DFT results

We ran AM05 on a neutral C interstitial in WPd12 [Im-3] (26-atom cell) and found that its N(E) within ~0.4 eV of EF is 0.942 states/eV per atom. When Nb4Fe2NiPtSn4 [I-4] is calculated with r²SCAN+rVV10, the directionally averaged hole effective mass (harmonic mean) is 1.094 mₑ. When a neutral Ti-on-S antisite (3-fold site) in a sheet of TiS3 (32-atom cell) is calculated with DFT-PBEsol (remark: doubtful), the IP is 5.0 eV. When V_Hf^× in hexagonal SnZrHfN [P-6m2, No. 187] (32-atom cell, from the pure elements) is calculated with DFT-HSE06 (remark: doubtful: it includes the strain energy of another functional's geometry), the formation enthalpy is 1.7 eV. When In2B2Sb3As [Cm] is calculated with rev-vdW-DF2, the volume is 25 Å³ per atom. We ran DFT-HSE06 on monoclinic Al2Cu4Ni(010) surface [Cm, No. 8] (3.6 Å film) and found that its workfunction is 4.4 eV. When Fe3Pt4Ni4 [Immm] is calculated with DFT-r2SCAN, the volume is 13 Å³ per atom. We ran DFT (LDA) on the (010) surface of Ti2AgAl3 [Cmmm] (6.2 Å film) and found that its workfunction is 4.4 eV. We ran N12-SX on monoclinic BaWO4 (barium tungstate) [C2/c, No. 15] and found that its calculated widest DOS gap near the Fermi level EF is 6.596 eV and its calculated gap between the highest occupied and lowest unoccupied levels is 6.596 eV. We ran DFT-HSE06 on Hf_Cu in wurtz-stannite CdCu2SiS4 (1 in 8) (remark: doubtful: it includes the strain energy of another functional's geometry) and found that its substitutional energy is 2.0 eV. We ran DFT-r2SCAN on hexagonal Au2Sr2PAs(11-20) surface [P-6m2, No. 187] (4.4 Å film) and found that its specific surface energy is 0.8 J/m². When Cl_I in rhombohedral TcNa2I6 [R-3, No. 148] (1 in 24) is calculated with r²SCAN+rVV10, the a is 7.466 Å, the lattice parameter c is 18.79 Å, the average bond length at the dopant site (3 nearest neighbors) is 2.643 Å and the lattice volume change on a per-atom basis is -1.274 %. We ran r²SCAN+D3(BJ) on monoclinic SnZrS3Te [Cm, No. 8] and found that its N(E) within ~0.4 eV of EF is 0.151 states/eV per atom. When MgCd2ZnO4 [C2/m] is calculated with DFT-PBEsol, the Hill-averaged shear modulus GH is 61.03 GPa, the E_VRH is 161.9 GPa, the polycrystalline Poisson's ratio ν (Hill average) is 0.327, the polycrystalline P-wave velocity is 5.811 km s⁻¹ and the polycrystalline shear wave velocity is 2.949 km s⁻¹. When Nb substituting for Ta (site 1 of 2) in Ta2WMoC4 [P3m1] (1 in 8) is calculated with DFT-r2SCAN, the N(E) within ~0.4 eV of EF is 0.466 states/eV per atom. Experimentally, Si0.8Ge0.2 (alloy, amorphous) has an optical gap of 1.62 eV (film, hydrogenated (a-Si1-xGex:H), glow discharge). We ran DFT-HSE06 on tetragonal GeSi4(001) surface [I41/amd, No. 141] (20.5 Å film, hydrogen-capped) and found that its calculated bandgap is 1.3 eV. When Li_Ag in hcp silver (1 in 36) is calculated with DFT-HSE06, the substitutional energy is -0.5 eV. In experiments on SiC (R3m), the volume is 10.36 Å³/atom (diffraction). When 4H-silicon carbide is calculated with DFT-HSE06, the volume is 10 Å³ per atom. When Cu_In (site 1 of 2) in monoclinic indium vanadate [C2/m, No. 12] (1 in 4) is calculated with DFT-r2SCAN, the total spin magnetic moment of the cell is 2 μ_B and the largest on-site spin moment is 1.003 μ_B. When trigonal AlCu2(10-10) surface [P-3m1, No. 164] (14.2 Å film) is calculated with DFT-HSE06 (remark: doubtful: it includes the strain energy of another functional's geometry), the specific surface energy is 1.7 J/m². When rhombohedral Co4Fe(0001) surface [R-3m, No. 166] (8.0 Å film) is calculated with DFT-PBEsol, the net spin moment is 2.0 μB per atom. We ran r²SCAN+D3(BJ) on W_Lu (site 2 of 2) in X1-LSO (1 in 8) and found that its substitutional energy is 8.1 eV. When orthorhombic ScLa3O6 [Amm2, No. 38] is calculated with HISS, the calculated widest DOS gap near the Fermi level EF is 5.768 eV and the calculated gap between the highest occupied and lowest unoccupied levels is 5.768 eV. We ran DFT-PBEsol on tetragonal Cd4MgS5 [I-4, No. 82] and found that its static dielectric constant is 9.